Simulation summary

According to GFN1-xTB (tight binding), tetragonal ordered In₀.₅Al₀.₅P (No. 115) (+1% biaxial strain in the (001) plane) has a mean atomic volume of 24 Å3/atom.
At the HSE06 hybrid DFT level, orthorhombic Mn₃FeRu₂Ni₃Ga₃ (No. 44) shows a calculated bandgap of 0.0 eV.
At the PET-MAD-S 1.6 (machine-learned potential) level, orthorhombic ordered Zn₀.₂Hg₀.₈S₀.₂Se₀.₈ (No. 44) (on the lattice of ZnCd4SSe4) (remark: without LO-TO splitting) shows a highest Γ-point phonon frequency of 257 1/cm.
At the r²SCAN+D3(BJ) level, PO2 (Im-3) (remark: doubtful) shows a mean atomic volume of 15 Å3/atom.
At the SevenNet-0 (machine-learned potential) level, trigonal Mn₂FeHf₃Sb₆ (No. 162) shows a bulk modulus B0 of 70 GPa.
According to DFT (PBEsol), rhombohedral Ca₂RhAl₃ (No. 166) has a lowest optical phonon frequency at Γ (imaginary shown as negative) of 115.9 1/cm, a phonon-limited basal-plane resistivity at 300 K of 22.02 μΩ cm, a phonon resistivity ρph parallel to c at T = 300 K of 17.28 μΩ cm, a λ of 0.345 and an electronic mean free path ℓ at 300 K of 8.254 nm.
According to HISS, hexagonal Mo₂P₃ (No. 187) (+2.25% biaxial strain in the (0001) plane) has a calculated bandgap of 0.0 eV.
At the SCAN+rVV10 level, orthorhombic NbVAu₈ (No. 65) shows a mean atomic volume of 17 Å3/atom.
According to RS-DDH, monoclinic Mg₂HfO₄ (No. 12) has a calculated bandgap of 6.6 eV.
At the PET-OMAD-S (machine-learned potential) level, rhombohedral In₃Al₄As₇ (No. 160) shows a lowest optical phonon frequency at Γ (imaginary shown as negative) of 27.48 1/cm, an orientation-averaged phonon thermal conductivity at 300 K of 14.36 W m-1 K-1, a κL (⊥ c, 300 K) of 16.84 W m-1 K-1, a c-axis lattice thermal conductivity at 300 K of 9.388 W m-1 K-1 and an isotopically pure lattice thermal conductivity κ_pure at 300 K, averaged over x, y and z of 14.37 W m-1 K-1.
At the HSE06 hybrid DFT level, cubic Pb₃InO (No. 221) shows a calculated bandgap of 0.0 eV.
At the HSE12 level, antiperovskite Co₃CuN shows a mean atomic volume of 11 Å3/atom.
At the MS2 level, orthorhombic Na₂PbBr₄ (No. 65) (remark: doubtful: it includes the strain energy of another functional's geometry) shows a ΔEf of -1.4 eV/atom.
At the HISS level, tetragonal NbWMo₂Si₈ (No. 123) shows a D(E) averaged from about 0.4 eV below to about 0.4 eV above EF of 0.140 states/eV per atom.
At the DFT (PBEsol) level, orthorhombic Mo₂Cu₃Ag₃ (No. 38) (on the lattice of Mo2Ru3Ag3) shows a D(E) averaged from about 0.2 eV below to about 0.2 eV above EF of 0.942 states/eV per atom.
According to SevenNet-0 (machine-learned potential), tetragonal As₂CuO₄ (No. 130) (remark: not the ground state) has a mean atomic volume of 14 Å3/atom. As measured, As2CuO4 (P42/mbc) has a volume of 14.65 Å³/atom (diffraction).
At the DFT (PBEsol) level, tetragonal BaPtAuGe₂ (No. 119) shows a mean atomic volume of 22 Å3/atom.
According to rVV10, Ti2SnSSe5 (P3m1) has a stiffness matrix element C33 of 38.69 GPa, a stiffness matrix element C44 of 8.43 GPa and an isotropic Poisson ratio (VRH) of 0.277.
According to SCAN0, cubic KLiSO₄ (No. 216) has a calculated bandgap of 7.6 eV.
At the r2SCAN meta-GGA level, rhombohedral SnPb₃S₈ (No. 148) shows a calculated bandgap of 0.4 eV.
At the BEEF-vdW level, Ag2CdI4 (I-42m) shows a lowest optical phonon frequency at Γ (imaginary shown as negative) of 28.19 1/cm.
According to rMS-RPBEl, cubic W₃Ru (No. 223) (on the lattice of Ta3Ru) has a D(E) averaged from about 0.2 eV below to about 0.2 eV above EF of 1.148 states/eV per atom.
At the r²SCAN+rVV10 level, hexagonal Hf₂TiMnAl₃ (No. 183) (+1% uniaxial strain along [11-20]) (remark: doubtful) shows a D(E) averaged from about 0.2 eV below to about 0.2 eV above EF of 0.469 states/eV per atom, a spin polarization near the Fermi level of 38.87 %, a maximum local spin moment of 3.396 μB, a strain-induced change in total energy of 0.898 meV per atom and a σ_uniaxial (tensile > 0) of 1.723 GPa.
At the DFT (PBEsol) level, tetragonal AuCuGa₄ (No. 123) (remark: without LO-TO splitting) shows a highest Γ-point phonon frequency of 219 1/cm.